Simulation summary

| compound | space group | system | theory | remark | result | experiment |
|---|---|---|---|---|---|---|
| Hf2ZrTiN4 | C2/m | (010) surface, 7.9 Å film | GGA-PBEsol | - | DOS within ~0.2 eV of E_F 0.561 states/eV per atom | - |
| (100)-oriented CoPt₈ surface | I4/mmm, tetragonal | slab thickness = 4.1 Å | MACE-MPA-0 (machine-learned potential) | - | specific surface energy 2.05 J/m2 | - |
| Sc3URe8 | P3m1 | - | r²SCAN | doubtful | formation energy from the elements -0.27 eV atom⁻¹ | - |
| Zn3Hg5Se4Te4 | P1 | - | PET-OMAD-S (machine-learned potential) | - | formation energy from the elements -0.29 eV atom⁻¹ | - |
| Sc₄BiAs₂ | P2₁/m, monoclinic | neutral Sc vacancy (3-fold site), 28-atom supercell | v2-sregTM | - | DOS within ~0.4 eV of E_F 0.578 states/eV per atom | - |
| LiMgN | F-43m | - | r2SCAN+rVV10 | - | calculated largest gap near E_F 2.985 eV; calculated electronic gap between occupied and empty levels 2.985 eV | LiMgN (alloy, Fm-3m): band gap = 3.3 eV |
| ZrNbCN | P3m1, trigonal | neutral Zr vacancy, 36-atom supercell | r²SCAN | - | mean outward NN displacement Δr around the defect 0.081 angstrom; max. displacement of host atoms 0.104 angstrom | - |
| CuBSSe | I2₁2₁2₁, orthorhombic | - | HSE | - | G_VRH 56.81 GPa; VRH-averaged elastic modulus E 144.1 GPa; VRH Poisson's ratio 0.268; longitudinal sound speed in the polycrystalline material 6.008 km s⁻¹; transverse wave speed c_T in a polycrystalline solid 3.383 km s⁻¹; Debye temperature derived from elastic moduli 449.4 K | - |
| RhCoNiAl₃ | P3m1, trigonal | - | GGA-PBEsol | - | total magnetic moment per atom 0.10 μ_B/atom | - |
| AuCu₇Sn₈ | P2/m, monoclinic | neutral Cu vacancy (site 4 of 5), 32-atom supercell | GGA-PBEsol | - | DOS within ~0.4 eV of E_F 0.344 states/eV per atom | - |
| RuSn2 | I4/mcm | Pb substituting for Ru, 1 in 8 | LAK | - | DOS within ~0.4 eV of E_F 0.414 states/eV per atom | - |
| Sc₂NiAs | - | (010) film, thickness ≈ 9 Å, indices referred to the ordered cell, Pt substituted for the outermost Ni | r²SCAN | - | calculated band gap 0.00 eV | - |
| ZrSi₃O₈ | Cmmm, orthorhombic | neutral Si vacancy (site 2 of 2), 24 atoms per supercell, pure elements as reference | r²SCAN | - | energy of formation 12.78 eV | - |
| NdNi₂B₂C | I4/mmm, tetragonal | neutral Nd vacancy, 30-atom supercell | BEEF-vdW | - | total magnetic moment per cell 13.29 μ_B; maximum local spin moment 2.975 μ_B | - |
| (110)-oriented calcium metavanadate surface | C2/c, monoclinic | slab thickness = 14.0 Å | BEEF-vdW | - | electron affinity χ 4.06 eV | - |
| ZrPtGe | Pnma | (001) surface, 7.7 Å film | HSE | - | electron work function 4.05 eV | - |
| (101̄1)-oriented HfPt₂O₆ surface | P3̄1m, trigonal | slab thickness = 12.5 Å | r²SCAN | - | electron affinity χ 5.67 eV | - |
| Cs₂LiBi | Cmcm, orthorhombic | Sn at the Bi position, substituted fraction x = 1/8 | HSE | - | energy of substitution 1.60 eV | - |
| ZrPbO4 | C2/c | S substituting for O, 1 in 16 | r²SCAN | - | a-axis lattice constant 7.619 angstrom; cell length b 11.37 angstrom; c lattice constant 5.316 angstrom; average nearest-neighbor distance at the 9-coordinate dopant site 2.776 angstrom; per-atom volume change ΔV/V_0 8.547 % | - |
| In₄AlAs₃Sb₂ | R3m, rhombohedral | Bi at the Sb position (next to 4 In), substituted fraction x = 1/8 | optB86b-vdW | - | DOS within ~0.4 eV of E_F 0.069 states/eV per atom | - |
| La₂SbSe | - | (11-20) film, approximately 9 Å thick, {110} in cubic notation, with cerium replacing the outermost lanthanum | GGA-PBEsol | - | total magnetic moment per atom 0.32 μ_B/atom | - |
| MgY3Zn4 | R-3m | neutral Y-on-Mg antisite, 32-atom cell, from the pure elements | BEEF-vdW | doubtful: it includes the strain energy of another functional's geometry | energy of formation 0.04 eV | - |
| (100)-oriented V₅Si surface | Cmmm, orthorhombic | slab thickness = 4.1 Å | HSE | - | calculated band gap 0.00 eV | - |
| Ti2V2SiC2 | C2/m | - | r²SCAN | doubtful: the cell and its end members may not have kept one structure | ΔE_mix vs. C2/m Ti₂V₂C₃ and C2/m Ti₂V₂Si₃ 182.9 meV atom⁻¹ | - |
| Ti2Ru | I4/mmm | - | vdW-DF-cx | - | DOS within ~0.2 eV of E_F 1.018 states/eV per atom; ⟨v_F⟩ 2.928 10⁵ m/s | - |
| CaEuFe4Si4 | Cmmm | - | HSE | doubtful | K_0 83 GPa | - |
| Rh₆CuAl₅ | Cmmm, orthorhombic | - | r²SCAN | - | a-axis lattice constant 4.197 angstrom; cell length b 12.60 angstrom; c lattice constant 5.942 angstrom; theoretical density 8.626 g cm⁻³; average nearest-neighbor distance 2.552 angstrom; shortest interatomic distance 2.547 angstrom | - |
| Zn2AlGa3Se8 | R-3m | - | evGW0@PBEsol | - | calculated band gap 1.29 eV | - |
| WMoIrRh | Pmmm, orthorhombic | Au at the Rh position, substituted fraction x = 1/8 | GGA-PBEsol | - | energy of substitution 1.19 eV | - |
| (001)-oriented NbRuP surface | Pnma, orthorhombic | slab thickness = 3.6 Å | DFT-LDA | doubtful: it includes the strain energy of another functional's geometry | specific surface energy 2.91 J/m2 | - |
| (110)-oriented TiTaNbIr surface | F4̄3m, cubic | slab thickness = 8.9 Å | r²SCAN | - | DOS within ~0.2 eV of E_F 0.969 states/eV per atom | - |
| Hf₅S₆Se₄ | C2/m, monoclinic | - | r2SCAN+rVV10 | - | harmonic mean of the directional hole effective masses 0.322 mₑ | - |